PBEsol run on YRb₃I₆ [No. 148] finished: cell volume per atom = 49.3 Å³/atom
vdW-DF3-opt1 run on Li2AgAs [P63/mmc] finished: cell volume per atom = 16.8 Å³/atom
HSE06+D3(BJ) run on elemental fluorine (F) [No. 87], P = 0.5 GPa finished: cell volume per atom = 17.3 Å³/atom
LDA run on TiHfPtSe6 [P312] finished: cell volume per atom = 21.7 Å³/atom
LDA run on Zr₃SSe₅ [No. 156], (0001) plane strained biaxially by +1% finished: cell volume per atom = 23.6 Å³/atom
LDA run on Pt₂V [No. 139] finished: cell volume per atom = 14.3 Å³/atom; vs observed: Pt2V (Immm): volume = 14.39 Å³/atom (diffraction)
PBEsol run on TaWInC [P-6m2] finished: cell volume per atom = 14.9 Å³/atom
r2SCAN run on InGa3N4 [Pm] finished: cell volume per atom = 12.4 Å³/atom
LDA run on C40 tantalum digermanide [No. 181] finished: cell volume per atom = 15.5 Å³/atom; vs observed: volume = 15.79 Å³/atom (diffraction)
r2SCAN run on Mo₃Nb [No. 225] finished: cell volume per atom = 16.1 Å³/atom
PBEsol run on Zn₂Cu₂La [No. 139], (110) plane strained biaxially by +1% finished: cell volume per atom = 17.6 Å³/atom
r²SCAN+rVV10 run on ZrHfS₂Te₂ [No. 164], (0001) plane strained biaxially by +0.5% finished: cell volume per atom = 26.6 Å³/atom
HSE06 run on barium tin oxide (BaSnO₃) [No. 62] (remark: doubtful: it relaxed to a cell whose proportions differ from the given one's by over 8%) finished: cell volume per atom = 19.6 Å³/atom; vs observed: BaSnO3 (Pm-3m): volume = 13.87 Å³/atom (diffraction)
HSE06 run on BiAg₃Te₄ [No. 121] finished: cell volume per atom = 34.1 Å³/atom
r2SCAN run on mercury oxide (HgO) [No. 223] finished: cell volume per atom = 21.7 Å³/atom; vs observed: HgO (Imm2): volume = 16.13 Å³/atom (diffraction)
HSE06 run on GaAuYMg [No. 216], uniaxial strain ε = +1% along [110] finished: cell volume per atom = 20.6 Å³/atom
EAM (force field) run on Au₄Ni [No. 87] finished: cell volume per atom = 15.9 Å³/atom
r2SCAN run on barium silicofluoride (BaSiF₆) [No. 166] finished: cell volume per atom = 13.1 Å³/atom; vs observed: volume = 13.08 Å³/atom (diffraction)
rVV10 run on PtTiS₂Se₂ [No. 164], P = 3 GPa finished: cell volume per atom = 19.7 Å³/atom
PBEsol run on orthorhombic LaScO3 [Pnma] finished: cell volume per atom = 13.1 Å³/atom; vs observed: volume = 13.31 Å³/atom (diffraction)
PBEsol run on PbHf₂Ba₃O₉ [No. 164] finished: cell volume per atom = 14.7 Å³/atom
LDA run on TiIrCoGe [I-4m2] finished: cell volume per atom = 12.9 Å³/atom
PBEsol run on niobium trialuminide (NbAl₃) [No. 221] finished: cell volume per atom = 15.6 Å³/atom
PBEsol run on ZnCu₂GeSe₂S₂ [No. 5] finished: cell volume per atom = 19.7 Å³/atom